Calculated properties

Q: What does HSE06 hybrid DFT give for Si3C [C2/m] (-0.75% biaxial strain in the (001) plane)?
A: The volume per atom is 14.7 Å3/atom.

Q: What does DFT (PBEsol) give for NbCoAg [P63/mmc]?
A: The volume per atom is 14.7 Å3/atom.

Task: estimate the SevenNet-l3i5 (machine-learned potential) result for Sr5LaMg2Ag4 [I4/mmm].
Answer: lowest q = 0 optical phonon frequency ν_opt (minus sign if imaginary) 39.06 1/cm

Q: What does HSE06+D3(BJ) give for CdO [Fm-3m]?
A: The volume per atom is 12.6 Å3/atom.
Experiment gives CdO (Fm-3m) a volume of 12.95 Å³/atom (diffraction).

Q: What does r2SCAN-L give for LuZr3 [P4/mmm] (remark: doubtful: it includes the strain energy of another functional's geometry)?
A: The formation energy from the elements is 0.08 eV/atom.

Q: What does r2SCAN+D3(BJ) give for In4Se3S3 [Cm]?
A: The crystallographic density Dx is 5.369 g/cm3, the avg. NN distance rNN is 2.557 Å, the lattice constant a is 18.69 Å, the lattice parameter b is 3.862 Å, the c lattice constant is 6.828 Å and the conventional-cell β is 96.08 °.

Q: What does HSE06 hybrid DFT give for SrPbC4N4S4 [C2]?
A: The average distance from the Sr site to its 4 nearest neighbors is 2.674 Å.

Task: estimate the vdW-DF-C09 result for K2NaLiSSe [Pmm2].
Answer: theoretical min. direct gap 2.603 eV

Task: estimate the PET-OMAD-S (machine-learned potential) result for ZrMoSi [Fmmm].
Answer: bulk elastic modulus 166 GPa

Q: What does DFT (PBEsol) give for Pt7Ni2 [P-31m] (+2.4% biaxial strain in the (11-20) plane, other dimensions held)?
A: The net magnetic moment μ is 0.38 μB/atom.

Q: What does r2SCAN meta-GGA give for D022 VNi3 [I4/mmm] (+1.12% shear strain between [100] and [001])?
A: The lowest q = 0 optical phonon frequency ν_opt (minus sign if imaginary) is 212.6 1/cm.

Q: What does DFT (PBEsol) give for HfN2O6F2 [P-3m1] (remark: doubtful)?
A: The harmonic average of the effective mass of holes over crystal directions is 2.314 m_0.

Task: estimate the r2SCAN+D3(BJ) result for CuC4N3 [Ima2] (remark: doubtful: it relaxed to a cell whose proportions differ from the given one's by over 8%).
Answer: volume per atom 13.6 Å3/atom

Task: estimate the PET-OMat-S (machine-learned potential) result for Cu2CdSiSTe2Se [Cm].
Answer: transverse elastic wave velocity in the polycrystal 2.017 km/s and elastic Debye temperature θD 230.7 K

Q: What does optB88-vdW give for Al2GaN3 [R3]?
A: The volume per atom is 11.0 Å3/atom.

Q: What does vdW-DF-cx give for BaCaS2 [R-3m]?
A: The volume per atom is 27.3 Å3/atom.

Task: estimate the r2SCAN meta-GGA result for RbO2Cl [Cmcm].
Answer: lattice constant a 6.349 Å, lattice parameter b 6.463 Å, c lattice constant 7.814 Å, crystallographic density Dx 3.168 g/cm3, avg. NN distance rNN 1.918 Å and shortest Cl–neighbor distance in the first coordination shell 1.573 Å

Q: What does DFT-LDA give for AgAlSSe [Pm] (remark: doubtful: it includes the strain energy of another functional's geometry)?
A: The formation energy from the elements is -0.54 eV/atom.

Q: What does DFT (PBEsol) give for SrMg2Sb2 [I4/mmm]?
A: The absorption edge at α = 10 μm⁻¹ is 1.477 eV, the optical reflectivity at a wavelength of 589 nm is 47.19 %, the index of refraction at 589 nm is 4.584, the 589 nm extinction coefficient is 1.882, the index of refraction at 193 nm is 0.649 and the 193 nm extinction coefficient is 2.011.

Task: estimate the DFT-LDA result for Ta2Nb2Fe [I4/mmm].
Answer: density of states N(E) averaged over approximately EF ± 0.4 eV 0.884 states/eV per atom, spin polarization P close to the Fermi level 2.42 % and maximum spin magnetic moment on a single atom 0.662 Bohr magnetons

Q: What does HSE06 hybrid DFT give for NaCuGaBO4 [I-4] (on the lattice of CuAgGaBO4)?
A: The theoretical E_gap is 2.36 eV.

Task: estimate the DD-r2SCANH result for SnO2 [C2/m].
Answer: theoretical min. direct gap 4.937 eV
Measurements on SnO2 (P42/mnm) find a band gap of 3.5 eV (approximate).

Task: estimate the DFT (PBEsol) result for WIr2Ga [P4/mmm].
Answer: elastic modulus C13 215.6 GPa, elastic modulus C33 365.4 GPa, elastic modulus C44 131.5 GPa, orientationally averaged unscreened plasma frequency 6.191 eV, ab-plane unscreened plasma frequency 6.119 eV and free-carrier plasma energy in the c direction 6.331 eV

Task: estimate the GW (G0W0@r2SCAN) result for SrSbS2Cl [C2/m].
Answer: theoretical E_gap 2.59 eV